- CsCl-type LaZn (space group Pm3̄m, No. 221): PET-OMat-S (machine-learned potential) (remark: without LO-TO splitting) maximum zone-center phonon frequency (no LO-TO splitting) 113 1/cm
- LiLaIn₆ (space group P4/mmm, No. 123), +3% [110] uniaxial strain: MACE-MPA-0 (machine-learned potential) (remark: without LO-TO splitting) maximum zone-center phonon frequency (no LO-TO splitting) 217 1/cm
- BaSrRu2O6 (space group Fm-3m): MACE-MPA-0 (machine-learned potential) (remark: without LO-TO splitting) maximum zone-center phonon frequency (no LO-TO splitting) 609 1/cm
- Hg₃ZnS₂Se₂ (space group I4/mmm, No. 139): PET-OMAD-S (machine-learned potential) (remark: without LO-TO splitting) maximum zone-center phonon frequency (no LO-TO splitting) 241 1/cm
- Cd5S3SeTe (space group Imm2): PET-OMat-S+D3(BJ) (machine-learned potential) (remark: without LO-TO splitting) maximum zone-center phonon frequency (no LO-TO splitting) 270 1/cm
- cubic GaAs: LDA (remark: without LO-TO splitting) maximum zone-center phonon frequency (no LO-TO splitting) 272 1/cm; vs experiment: highest zone-centre phonon 268.2 cm⁻¹ (far-infrared ellipsometry)
- 1T-HfS₂, ε_biax = +1% in the (0001) plane: PBE+D3(BJ) (remark: without LO-TO splitting) maximum zone-center phonon frequency (no LO-TO splitting) 329 1/cm; vs experiment: unstrained HfS2 (P-3m1): highest zone-centre phonon 336 cm⁻¹ (single crystal, Raman scattering)
- CsInS₂ (space group I4/mcm, No. 140): r2SCAN (remark: without LO-TO splitting) maximum zone-center phonon frequency (no LO-TO splitting) 331 1/cm
- ZrSiC2 (space group P3m1): SevenNet-0 (machine-learned potential) (remark: without LO-TO splitting) maximum zone-center phonon frequency (no LO-TO splitting) 811 1/cm
- Ge7Si3 (space group Imm2): GFN1-xTB (tight binding) (remark: without LO-TO splitting) maximum zone-center phonon frequency (no LO-TO splitting) 323 1/cm
- Sb₂Te₃ (space group R3̄m, No. 166), ε_biax = +2% in the (0001) plane: LDA (remark: without LO-TO splitting) maximum zone-center phonon frequency (no LO-TO splitting) 162 1/cm; vs experiment: unstrained Sb2Te3 (rhombohedral, R-3m): highest zone-centre phonon 165 cm⁻¹ (Raman spectroscopy)
- ReSSe, two-dimensional structure: LDA (remark: without LO-TO splitting) maximum zone-center phonon frequency (no LO-TO splitting) 388 1/cm